Computed values

We ran r2SCAN+rVV10 on β-As2Te3 (space group R-3m) and found that its mean atomic volume is 28.5 Å^3/atom. In the lab, As2Te3 (C2/m) shows a volume of 28.47 Å³/atom (diffraction). We ran r²SCAN on YHfNi (space group Cmcm) and found that its shear modulus of elasticity is 32 GPa and its elastic modulus is 84 GPa. We ran r²SCAN on the Al2NiHf6(21-30) surface (space group P-62m) (ISPIN = 1) and found that its E_surf is 2.11 J/m^2. When AlPu3 (space group Pm-3m) is calculated with r²SCAN, the mean atomic volume is 25.1 Å^3/atom.